Calculated properties

r²SCAN run on ScSi2NbO8 (space group I-4m2) finished: orientationally averaged effective hole mass (harmonic average) = 2.442 mₑ
GGA-PBE run on ScNaF4 (space group R-3m) (remark: doubtful) finished: orientationally averaged effective hole mass (harmonic average) = 2.801 mₑ
rev-vdW-DF2 run on Sn2Ge2SSe2Te (space group #6) finished: orientationally averaged effective hole mass (harmonic average) = 0.712 mₑ
r²SCAN run on pyrargyrite (Ag3SbS3) finished: orientationally averaged effective hole mass (harmonic average) = 0.501 mₑ
GGA-PBE run on WSi2O6 (space group #21) (remark: doubtful: the gap is so narrow that the bands may be inverted) finished: orientationally averaged effective hole mass (harmonic average) = 1.308 mₑ
rev-vdW-DF2 run on NaLiNb2O6 (space group #146) finished: orientationally averaged effective hole mass (harmonic average) = 2.661 mₑ
PBEsol+D3 run on ordered Ga0.4Al0.6Sb (space group #8), -1.5% biaxial strain in the (001) plane finished: orientationally averaged effective hole mass (harmonic average) = 0.105 mₑ
optB88-vdW run on WMo3Te8 (space group Imm2) finished: orientationally averaged effective hole mass (harmonic average) = 1.359 mₑ
GGA-PBEsol run on YGaN2 (space group #156) (remark: doubtful) finished: orientationally averaged effective hole mass (harmonic average) = 1.670 mₑ
revPBE+D3(BJ) run on SiO2 (space group #15), -1.5% uniaxial strain along [001] finished: orientationally averaged effective hole mass (harmonic average) = 2.323 mₑ
GGA-PBE run on Ga2AlN3 (space group #156), +3% uniaxial strain along [11-20], other dimensions held finished: orientationally averaged effective hole mass (harmonic average) = 0.483 mₑ
GGA-PBEsol run on Ca5CdO6 (space group #8), +1.5% uniaxial strain along [100], other dimensions held (remark: doubtful) finished: orientationally averaged effective hole mass (harmonic average) = 2.133 mₑ
GGA-PBE run on ordered Ge0.5Si0.5O2 (space group #4) (remark: doubtful) finished: orientationally averaged effective hole mass (harmonic average) = 2.857 mₑ
rSCAN run on zinc-blende CdTe (space group #216) finished: orientationally averaged effective hole mass (harmonic average) = 0.201 mₑ; vs expt.: hole mass = 0.72 mₑ (of the heavy hole)
PBE+D3(BJ) run on B2NP (space group #35) finished: orientationally averaged effective hole mass (harmonic average) = 0.474 mₑ
DFT-LDA run on CdMg5Te6 (space group #5) finished: orientationally averaged effective hole mass (harmonic average) = 0.472 mₑ
GGA-PBEsol run on Sn5O6 (space group #14) finished: orientationally averaged effective hole mass (harmonic average) = 0.760 mₑ
revTPSS run on Al5PAs4 (space group R3m), -0.5% biaxial strain in the (0001) plane finished: orientationally averaged effective hole mass (harmonic average) = 0.296 mₑ, strain energy = 0.604 meV atom⁻¹, average in-plane stress (σ_xx + σ_yy)/2 (tensile > 0) = -0.845 GPa
PBE+D3 run on rock-salt NaBr finished: orientationally averaged effective hole mass (harmonic average) = 1.003 mₑ
GGA-PBE run on HfTiO4 (space group Pc) (remark: doubtful) finished: orientationally averaged effective hole mass (harmonic average) = 2.812 mₑ
TPSS run on Zr2TiGeO8 (space group #8), +2% biaxial strain in the (100) plane (remark: doubtful) finished: orientationally averaged effective hole mass (harmonic average) = 6.638 mₑ
GGA-PBEsol run on Sr3SeTe2 (space group #187) finished: orientationally averaged effective hole mass (harmonic average) = 0.533 mₑ, isotropic shear modulus μ (Hill approximation) = 21.46 GPa, Young's modulus E in the Hill approximation = 54.08 GPa, C11 = 60.64 GPa, C12 = 25.16 GPa
GGA-PBEsol run on TiSiC2 (space group #156) finished: orientationally averaged effective hole mass (harmonic average) = 0.589 mₑ
revPBE run on ordered In0.5Al0.5N (space group #156), +1.5% biaxial strain in the (0001) plane finished: orientationally averaged effective hole mass (harmonic average) = 0.401 mₑ
r²SCAN run on Ga2MoO6 (space group #136) finished: orientationally averaged effective hole mass (harmonic average) = 1.709 mₑ, isotropic shear modulus μ (Hill approximation) = 103.8 GPa, Young's modulus E in the Hill approximation = 269.2 GPa, C11 = 281.4 GPa, C12 = 190.1 GPa
GGA-PBEsol run on CdZnW2O8 (space group P2) (remark: doubtful) finished: orientationally averaged effective hole mass (harmonic average) = 2.286 mₑ
DFT-LDA run on BaCaTi2O6 (space group #121) (remark: doubtful) finished: orientationally averaged effective hole mass (harmonic average) = 1.163 mₑ
PBE+D3(BJ) run on Zn6SeSTe4 (space group #21) finished: orientationally averaged effective hole mass (harmonic average) = 0.216 mₑ
GFN1-xTB (tight binding) run on WMoSe4 (space group Pmmn), -0.5% biaxial strain in the (010) plane finished: orientationally averaged effective hole mass (harmonic average) = 1.121 mₑ, strain energy = 0.513 meV atom⁻¹, average in-plane stress (σ_xx + σ_yy)/2 (tensile > 0) = -0.865 GPa
GGA-PBEsol run on InGaAl4N6 (space group #156), +0.8% biaxial strain in the (11-20) plane finished: orientationally averaged effective hole mass (harmonic average) = 0.743 mₑ, strain energy = 1.610 meV atom⁻¹, average in-plane stress (σ_xx + σ_yy)/2 (tensile > 0) = 2.944 GPa
GFN1-xTB (tight binding) run on ordered Hf0.25Zr0.75S2 (space group #1), -1.6% uniaxial strain along [100] finished: orientationally averaged effective hole mass (harmonic average) = 0.691 mₑ, strain energy = 1.350 meV atom⁻¹, uniaxial stress σ (positive in tension) = -1.257 GPa
GGA-PBE run on Ca2SnTeO6 (space group #12), +0.5% biaxial strain in the (001) plane (remark: doubtful) finished: orientationally averaged effective hole mass (harmonic average) = 1.113 mₑ